DFT results

Q: What does r²SCAN give for rubidium barium phosphide (RbBaP) (F-43m, no. 216)?
A: The volume per atom is 39.3 Å^3/atom.

Task: estimate the r²SCAN result for calcium lanthanum platinum silicide (CaLaPt2Si4) (Amm2, no. 38).
Answer: volume per atom 19.2 Å^3/atom

Task: estimate the PBEsol result for Ag2HgSSiTe3 (Cm, no. 8).
Answer: volume per atom 28.1 Å^3/atom

Q: What does MACE-MPA-0+D3(BJ) (machine-learned potential) give for C4H6I2N2Zn (Cmcm, no. 63) (at 8 GPa) (remark: doubtful: it relaxed to a cell whose proportions differ from the given one's by over 8%)?
A: The volume per atom is 12.1 Å^3/atom.
Measurements on C4H6I2N2Zn (Cmcm) at ambient pressure find a volume of 17.37 Å³/atom (220 K, diffraction).

Q: What does PBEsol give for Mg2Ga (P-62c) (at 4 GPa)?
A: The volume per atom is 18.3 Å^3/atom.
As measured, Mg2Ga (P-62c) at ambient pressure has a volume of 20.15 Å³/atom (diffraction).

Task: estimate the PET-OMAD-S (machine-learned potential) result for Ag2GeSSe2 (Cmc21, no. 36) (biaxial ε∥ = +1.2%, (001) plane).
Answer: volume per atom 23.9 Å^3/atom

Q: What does AM05 give for intermetallic Mg2CuAl (P63/mmc, no. 194)?
A: The volume per atom is 17.3 Å^3/atom.

Task: estimate the PBEsol result for niobium telluride (Nb3Te5) (P1, no. 1).
Answer: volume per atom 24.4 Å^3/atom

Task: estimate the vdW-DF3-opt1 result for intermetallic Ta5Mn3 (P4/mmm, no. 123).
Answer: volume per atom 14.9 Å^3/atom

Q: What does PET-OMat-S+D3(BJ) (machine-learned potential) give for ordered AlGaS2.5Se0.5 (C2, no. 5)?
A: The volume per atom is 18.1 Å^3/atom.

Task: estimate the rev-vdW-DF2 result for red oxygen (O) (at 6 GPa).
Answer: volume per atom 9.6 Å^3/atom

Task: estimate the HSE06+D3 result for As2SSe2 (R-3m) (+1.2% uniaxial strain along [11-20]).
Answer: volume per atom 22.0 Å^3/atom

Q: What does r²SCAN give for intermetallic Fe3Ni5 (R-3m, no. 166) (biaxial ε∥ = -1.6%, (0001) plane)?
A: The volume per atom is 10.8 Å^3/atom.

Q: What does SOGGA give for Mo3NbW2Ag2 (Pmm2) (at 3 GPa)?
A: The volume per atom is 15.8 Å^3/atom.

Task: estimate the PET-MAD-S 1.6+D3(BJ) (machine-learned potential) result for cubic perovskite KNbO3 (at 12 GPa).
Answer: volume per atom 11.9 Å^3/atom
Experiment gives KNbO3 (P4mm) at ambient pressure a volume of 12.98 Å³/atom (diffraction).

Q: What does rev-vdW-DF2 give for ordered Ge0.8Si0.2C (R3m, no. 160) (at 8 GPa)?
A: The volume per atom is 11.6 Å^3/atom.